When rhombohedral InY4N5 (R-3m) is calculated with PET-OMat-S (machine-learned potential), the shear modulus (Hill average) is 96.79 GPa, the Young's modulus (Hill average) is 240.0 GPa, the elastic constant C11 is 301.5 GPa, the elastic constant C12 is 90.15 GPa, the elastic constant C13 is 76.05 GPa and the elastic constant C33 is 297.5 GPa.

In experiments on unstrained WS2 (P63/mmc), the volume is 17.68 Å³/atom (diffraction). When hexagonal WS2 (tungsten disulphide) (P63/mmc) (under biaxial strain of -1.2% in the (0001) plane) is calculated with PBE+D3(BJ), the volume is 17.1 Å³/atom.

We ran r2SCAN on rhombohedral GaScN2 (R3m) (lattice parameters set to ScInN2 values) and found that its calculated smallest direct gap is 1.722 eV.

As measured, Al (Fm-3m) has a volume of 16.41 Å³/atom (diffraction). When hcp Al (P63/mmc) (started as hcp) is calculated with PBE, the volume is 16.5 Å³/atom.